Computed values

[DFT (PBE)] MoN2Ti (P-3m1), with the lattice vectors of ZrMoN2 (remark: doubtful): density of states within about 0.2 eV of the Fermi level = 0.348 states/eV per atom
[DFT (PBEsol)] Co3Fe (C2/m): computed band gap = 0.00 eV
[DFT (r2SCAN)] FeSbO4 (iron(III) antimonate) (F222): volume = 12.3 Å³/atom
[DFT (PBE)] cubic Laves phase Fe2Sc: computed band gap = 0.00 eV
[PET-OMat-S (machine-learned potential)] O10Sb2TaV (Amm2): volume = 16.4 Å³/atom
[DFT (r2SCAN)] ZrTa2C3 (P21/m), +0.5% uniaxial strain along [001]: longest distance from Ta to its first shell of neighbours = 2.265 Å, mean transverse strain = -0.121 %
[PBE+U] AlCu2O4Sc (C2/m): mean electron effective mass = 0.58 m_e
[DFT (PBEsol)] MoNi3Ge2Si2 (Pm) (remark: doubtful: it includes the strain energy of another functional's geometry): formation energy = -0.30 eV/atom
[hybrid DFT (HSE06)] BaSb2Te4, isolated sheet: electron affinity = 4.35 eV
[DFT-LDA] CsLiPb2Cl6 (P4/mmm), at 6 GPa: mean electron effective mass = 0.27 m_e
[GW (G0W0@PBE)] hexagonal diamond (carbon), (0001) biaxial strain, ε = +1.6%: computed band gap = 4.67 eV; vs observed: unstrained C (diamond, Fd-3m): band gap = 5.45 eV (298 K)
[PBE+D2] WC-type molybdenum phosphide, (0001) biaxial strain, ε = -1.5%: volume = 14.1 Å³/atom; vs observed: unstrained MoP (P-6m2): volume = 14.35 Å³/atom (diffraction)